[r2SCAN meta-GGA] Sn5Pb3O12 (P1, No. 1): highest zone-centre vibration of the computed cell = 624.1 cm⁻¹, energy of mixing from Pb2O3 and Sn2O3 in the P21/c structure = 63.17 meV/atom
[HSE06 hybrid DFT] LiBiS2 (R-3m, No. 166), (0001) plane strained biaxially by +1.5%: calculated band gap = 1.95 eV
[HISS] AlB2-type ScB2 (P6/mmm): density of states within about 0.4 eV of the Fermi level = 0.203 states/eV per atom
[r2SCAN+D4] Bi3InS6 (R3m, No. 160): calculated band gap = 1.21 eV
[rVV10] As2Se3 (C2/m): volume = 25.1 Å³/atom; vs lab value: volume = 23.13 Å³/atom (diffraction)
[BEEF-vdW] Al4TiGeO10 (Amm2, No. 38), at the lattice parameters of Al4HfTiO10: calculated band gap = 3.17 eV
[r2SCAN meta-GGA] KBrCl2 (R-3m, No. 166): mean electron mass = 1.16 m_e
[r2SCAN meta-GGA] Pd5Sn (C2): mean distance from the Pd site to its 12 nearest neighbours = 2.807 Å
[SG4] Mg9InGa2 (P4/mmm, No. 123): energy of formation = -0.09 eV/atom
[PET-OMAD-S+D3(BJ) (machine-learned potential)] BeGePAs (Cc, No. 9): energy of formation = -0.19 eV/atom
[DFT-LDA] LaHfNi2Ge2 (P-3m1, No. 164): energy of formation = -0.82 eV/atom
[DFT (PBEsol)] ordered Sr0.5Ca0.5Cd (Amm2, No. 38), at the lattice parameters of SrCaAg2: density of states within about 0.2 eV of the Fermi level = 0.871 states/eV per atom, mean Fermi velocity = 3.970 10⁵ m/s, Drude plasma energy (mean over directions) = 4.282 eV, resistivity times mean free path, ρλ (mean over directions) = 13.85 10⁻¹⁶ Ω m²